How well do first-principles methods describe RbScS2 (R-3m)?

Lattice constant c: calculated: hybrid DFT (HSE06) 22.72 Å; DFT-PBEsol 22.46 Å | lab: 22.656 Å (single crystal, single-crystal X-ray diffraction)
Volume: calculated: r2SCAN+rVV10 23.98 Å³/atom; WC 23.53 Å³/atom; DFT-PBE 24.64 Å³/atom; the RPA on the volume (on PBEsol's orbitals) 23.85 Å³/atom; hybrid DFT (HSE06) 24.32 Å³/atom; PET-OMat-S (machine-learned potential) 24.69 Å³/atom; DFT (r2SCAN) 24.35 Å³/atom; MACE-MPA-0 (machine-learned potential) 24.66 Å³/atom; optB88-vdW 24.32 Å³/atom; PET-OMAD-S (machine-learned potential) 23.49 Å³/atom; DFT (LDA) 22.64 Å³/atom; DFT-PBEsol 23.49 Å³/atom; PET-MAD-S 1.6 (machine-learned potential) 24.36 Å³/atom; r2SCAN+D3(BJ)-ATM 24 Å³/atom | lab: 23.98 Å³/atom (293 K, diffraction)
Lattice constant a: calculated: DFT-PBEsol 3.807 Å; hybrid DFT (HSE06) 3.85 Å | lab: 3.83 Å (293 K, diffraction)